HfNbCN (space group R3m), -1.5% [0001] uniaxial strain by PET-MAD-S 1.6 (machine-learned potential) → E_strain 2.689 meV atom⁻¹, stress along the uniaxial loading direction (positive for tension) -4.948 GPa
RuNiSi4 (space group P4/mmm) by SevenNet-0 (machine-learned potential) → bulk modulus B0 139 GPa
ordered CoP0.5As0.5 (space group Pmc2_1) by GGA-PBE → electronic density of states near the Fermi level (within about 0.2 eV) 0.556 states/eV per atom
24R-SiC, biaxial ε∥ = +1%, (0001) plane by GGA-PBEsol → strain along the (0001) plane normal -0.207 %
hexagonal close-packed Tm, biaxial ε∥ = +3%, (0001) plane by DFT-LDA → lattice parameter a 3.511 Å, c lattice constant 5.558 Å, mass density 9.455 g cm⁻³, mean distance to the closest neighbouring atom 3.440 Å, minimum first-shell distance around Tm 3.440 Å, longest Tm–X distance (X = first-shell neighbor) 3.511 Å [expt.: unstrained Tm (P63/mmc): a = 3.538, c = 5.555 Å, density = 9.32 g/cm³]
LuVHg (space group Fmm2), -3% biaxial strain in (010), no Poisson relaxation by GGA-PBE → max. atomic spin moment ms 2.492 μB
ordered In0.5Al0.5N (space group P3m1), -0.75% [0001] uniaxial strain by DFT-LDA (remark: doubtful) → ε∞ (isotropic average) 6.178
Ag4PdNiSn2 (space group Pm), +2% biaxial strain in (001), no Poisson relaxation by PBE+rVV10L → electronic density of states near the Fermi level (within about 0.2 eV) 0.425 states/eV per atom
LiSc (space group P4mm) by PET-OMat-S (machine-learned potential) → volume 21.8 A^3/atom
Hf4Al2CN (space group P-3m1), biaxial ε∥ = +0.5%, (0001) plane by GGA-PBE → electronic density of states near the Fermi level (within about 0.2 eV) 0.359 states/eV per atom
CrV3O6F2 (space group Amm2) by r2SCAN meta-GGA → net spin moment 0.58 μB/atom
Zr2NbV2Re (space group C2/m), -1.5% biaxial strain in the (010) plane by GGA-PBEsol → longest Re–X distance (X = first-shell neighbor) 2.587 Å, strain along the (010) plane normal 1.788 %
SnPtS4 (space group C2/m), cell parameters taken from SnPtSe4 by HSEsol → theoretical Eg^dir 1.615 eV
MgZn4O5 (space group P3m1), +2% uniaxial strain along [1-100] by GGA-PBEsol → reciprocal of the direction-averaged inverse hole effective mass 0.670 m_e, E_strain 1.701 meV atom⁻¹, stress along the uniaxial loading direction (positive for tension) 2.499 GPa
NaTiO3 (space group P4mm) by GGA-PBEsol → volume 13.1 A^3/atom
ordered CdS0.625Se0.375 (space group P3m1) by DFT-LDA → theoretical Eg^dir 0.430 eV